DFT results

FePtPd3Mn3 in Pmm2 / DFT (r2SCAN) (remark: not the ground state) / average volume per atom: 14.7 Å³ per atom
Sn in Cmcm / DFT-PBEsol / average volume per atom: 27.0 Å³ per atom; vs experiment: Sn (I41/amd): volume = 27.06 Å³/atom (298 K, diffraction)
cubic perovskite rubidium lead trichloride in Pm-3m / DFT (r2SCAN) / average volume per atom: 36.1 Å³ per atom
calcite-type indium orthoborate in R-3c / DFT-PBEsol / average volume per atom: 10.5 Å³ per atom; vs experiment: volume = 10.36 Å³/atom (296 K, diffraction)
Co3GaAl2 in I4/mmm, I4/mmm-ordered, unlike-pair fraction 67% / DFT (r2SCAN) / average volume per atom: 11.3 Å³ per atom
α-WB in I41/amd / CHGNet 0.3.0 (machine-learned potential) / average volume per atom: 10.6 Å³ per atom; vs experiment: volume = 10.27 Å³/atom (diffraction)
Ba3Mg3In2Ga in P-62m, +3% (11-20) biaxial strain / DFT (r2SCAN) / average volume per atom: 33.8 Å³ per atom
K6GaBAs4 in C2 / DFT-PBEsol / average volume per atom: 33.1 Å³ per atom
akimotoite (magnesium metasilicate) in R-3, uniaxially strained by -4.5% along [1-100] / DFT (r2SCAN) / average volume per atom: 8.5 Å³ per atom; vs experiment: unstrained MgSiO3 (R-3): volume = 8.75 Å³/atom (diffraction)
C5H10N10S2 in P-1 / rVV10 (remark: doubtful: two programs disagree under rVV10) / average volume per atom: 11.7 Å³ per atom
ZrIrGa5 in P4/mmm / DFT (r2SCAN) / average volume per atom: 17.0 Å³ per atom
VAu2 in Immm / DFT (r2SCAN) (remark: not the ground state; doubtful: it relaxed to a cell whose proportions differ from the given one's by over 8%) / average volume per atom: 16.7 Å³ per atom; vs experiment: VAu2 (Cmcm): volume = 15.93 Å³/atom (diffraction)
In2NP in P3m1 / SevenNet-l3i5 (machine-learned potential) / average volume per atom: 20.7 Å³ per atom
FeGaAl in Pmmm / DFT (r2SCAN) (remark: doubtful) / average volume per atom: 15.5 Å³ per atom
C6H6In2F2S4 in P-1, at 1 GPa / HSE06+D3 / average volume per atom: 14.5 Å³ per atom
BaCa2Ag3O6 in C2/m / MACE-MPA-0 (machine-learned potential) / average volume per atom: 15.2 Å³ per atom
Hf2CoGe in P2_1/m / hybrid DFT (HSE06) / average volume per atom: 17.3 Å³ per atom
WTi2S2Se2Te2 in P3m1 / r2SCAN+rVV10 / average volume per atom: 22.8 Å³ per atom
ZrPd3 in Pm-3m / DFT (r2SCAN) / average volume per atom: 16.0 Å³ per atom; vs experiment: ZrPd3 (P63/mmc): volume = 15.74 Å³/atom (diffraction)
NbRuFeIn in F-43m / hybrid DFT (HSE06) / average volume per atom: 15.0 Å³ per atom
Al2Ga3N3As2 in C2 / hybrid DFT (HSE06) / average volume per atom: 14.6 Å³ per atom
CuAuNiSn2 in P3m1 / DFT (r2SCAN) / average volume per atom: 17.6 Å³ per atom
WMoP2Sb2 in Cm, -1.2% biaxial strain in the (001) plane / DFT-PBEsol / average volume per atom: 17.3 Å³ per atom
Sc3SbTe2 in C2/m, ordered variant in Immm / DFT-PBEsol / average volume per atom: 24.5 Å³ per atom
Ga2Al2NAs3 in Cm / GFN1-xTB (tight binding) / average volume per atom: 19.7 Å³ per atom
ordered Sn0.6Si0.4 in R-3m / MACE-MPA-0 (machine-learned potential) / average volume per atom: 28.9 Å³ per atom
TiP2O6F2 in P-3, at 1 GPa / rev-vdW-DF2 / average volume per atom: 12.7 Å³ per atom
Mg5NiIn in P4/mmm, +0.75% biaxial strain in the (001) plane / DFT (r2SCAN) / average volume per atom: 20.4 Å³ per atom
Fe7Ni in Fm-3m / DFT (r2SCAN) (remark: not the ground state) / average volume per atom: 11.9 Å³ per atom
HfPtS3Te in P3m1 / vdW-DF-C09 / average volume per atom: 22.0 Å³ per atom
CoPd2CuSn4 in P3m1 / r2SCAN+rVV10 / average volume per atom: 18.6 Å³ per atom
In4Al3As4Bi3 in R3m / DFT-PBEsol / average volume per atom: 29.7 Å³ per atom